GeNSr (space group #166) by r2SCAN+rVV10 => frequency of the highest optical mode at q = 0 neglecting LO–TO splitting 723 cm⁻¹
CaNiSn2 (space group #63) by r2SCAN => frequency of the highest optical mode at q = 0 neglecting LO–TO splitting 244 cm⁻¹, lowest optic-mode frequency ω_opt,min 39 cm⁻¹, RMS phonon frequency 143.8 cm⁻¹
Ir2MgTa (space group #139) by r2SCAN => frequency of the highest optical mode at q = 0 neglecting LO–TO splitting 340 cm⁻¹, lowest optic-mode frequency ω_opt,min 123 cm⁻¹, RMS phonon frequency 195 cm⁻¹
YIr3P (space group I4mm) by r2SCAN => frequency of the highest optical mode at q = 0 neglecting LO–TO splitting 478 cm⁻¹, lowest optic-mode frequency ω_opt,min 105 cm⁻¹, ν(Y) for oscillation in unison with its own images 130.7 cm⁻¹
C2RuSm (space group #63) by r2SCAN => frequency of the highest optical mode at q = 0 neglecting LO–TO splitting 1310 cm⁻¹, lowest optic-mode frequency ω_opt,min 107 cm⁻¹, RMS phonon frequency 473 cm⁻¹
wolframite-type scandium tantalate by r2SCAN => frequency of the highest optical mode at q = 0 neglecting LO–TO splitting 831 cm⁻¹, position of the strongest Raman peak between 700 and 1400 cm⁻¹ 831 cm⁻¹, scattering efficiency S of the strongest band at Raman shifts from 700 to 1400 cm⁻¹ 104.0 10⁻⁹ per cm and steradian, peak area of the strongest Raman mode in the 700–1400 cm⁻¹ region normalized to the area of the entire spectrum 10 %, combined scattering efficiency of all Raman peaks from 700 to 1400 cm⁻¹ (longitudinal optical phonons omitted) 104.0 10⁻⁹ per cm and steradian
boron nitride (space group #42) by r2SCAN+rVV10 => frequency of the highest optical mode at q = 0 neglecting LO–TO splitting 1376 cm⁻¹, position of the strongest Raman peak between 700 and 1400 cm⁻¹ 1376 cm⁻¹, scattering efficiency S of the strongest band at Raman shifts from 700 to 1400 cm⁻¹ 124.9 10⁻⁹ per cm and steradian, peak area of the strongest Raman mode in the 700–1400 cm⁻¹ region normalized to the area of the entire spectrum 51 %, combined scattering efficiency of all Raman peaks from 700 to 1400 cm⁻¹ (longitudinal optical phonons omitted) 244.6 10⁻⁹ per cm and steradian [experimental value: BN (hexagonal, P63/mmc): highest zone-centre phonon = 1370 cm⁻¹ (Lorentz oscillator parameters from literature infrared data)]
ScTi2N2 (space group R-3m) by r2SCAN => frequency of the highest optical mode at q = 0 neglecting LO–TO splitting 542 cm⁻¹, lowest optic-mode frequency ω_opt,min 148 cm⁻¹, RMS phonon frequency 359 cm⁻¹
AgAsSr (space group #194) by r2SCAN => frequency of the highest optical mode at q = 0 neglecting LO–TO splitting 176 cm⁻¹, lowest optic-mode frequency ω_opt,min 60 cm⁻¹, ν(Sr) for oscillation in unison with its own images 104.9 cm⁻¹
Li3NbO4 (space group I-43m) by r2SCAN => frequency of the highest optical mode at q = 0 neglecting LO–TO splitting 828 cm⁻¹, position of the strongest Raman peak between 700 and 1400 cm⁻¹ 828 cm⁻¹, scattering efficiency S of the strongest band at Raman shifts from 700 to 1400 cm⁻¹ 242.4 10⁻⁹ per cm and steradian, peak area of the strongest Raman mode in the 700–1400 cm⁻¹ region normalized to the area of the entire spectrum 36 %, combined scattering efficiency of all Raman peaks from 700 to 1400 cm⁻¹ (longitudinal optical phonons omitted) 321.8 10⁻⁹ per cm and steradian
In2O7Ti2 (space group #12) by r2SCAN => frequency of the highest optical mode at q = 0 neglecting LO–TO splitting 881 cm⁻¹, scattering efficiency S of the strongest band at Raman shifts from 120 to 400 cm⁻¹ 118.0 10⁻⁹ per cm and steradian, peak area of the strongest Raman mode in the 120–400 cm⁻¹ region normalized to the area of the entire spectrum 19 %, combined scattering efficiency of all Raman peaks from 120 to 400 cm⁻¹ (longitudinal optical phonons omitted) 433.1 10⁻⁹ per cm and steradian
cobalt chromate (space group #63) by r2SCAN+U => frequency of the highest optical mode at q = 0 neglecting LO–TO splitting 983 cm⁻¹